PET-OMat-S (machine-learned potential) predicts that SnSr$_3$Te$_4$ [Pmm2] (remark: without LO-TO splitting) has a highest Γ-point phonon frequency of 127 cm^-1.
HLE17 gives BeFeSi [I4mm] (on the lattice of BeOsSi) a computed electronic band gap of 0.0 eV.
HSE06 gives moganite (SiO$_2$) (under uniaxial strain of +3% in the [100] direction) a computed smallest valence-to-conduction band gap at the same k-point of 7.848 eV. Experiment gives unstrained SiO2 (P42/mnm) an optical gap of 8.75 eV (single crystal, 290 K, optical absorption threshold).
r2SCAN+D3(BJ) gives LaClAt$_2$ [R3m] a computed electronic band gap of 2.3 eV.
PBEsol gives ScLu$_3$Ge$_4$ [Cm] a mean atomic volume of 20 Å³/atom.
LDA gives GeC [P3m1] (biaxially strained by -3% in the (0001) plane) an electronic density of states near the Fermi level (within about 0.2 eV) of 0.181 states/eV per atom.
HSE06 gives Mn$_3$Sn$_3$Se$_2$Te$_4$ [P3m1] an electronic density of states near the Fermi level (within about 0.4 eV) of 0.184 states/eV per atom, a near-E$_F$ spin polarization of 13.49 % and a largest atomic spin magnetic moment of 4.489 μB.
HSE06 gives ZnPd$_2$NiSc$_4$ [R-3m] a computed electronic band gap of 0.0 eV.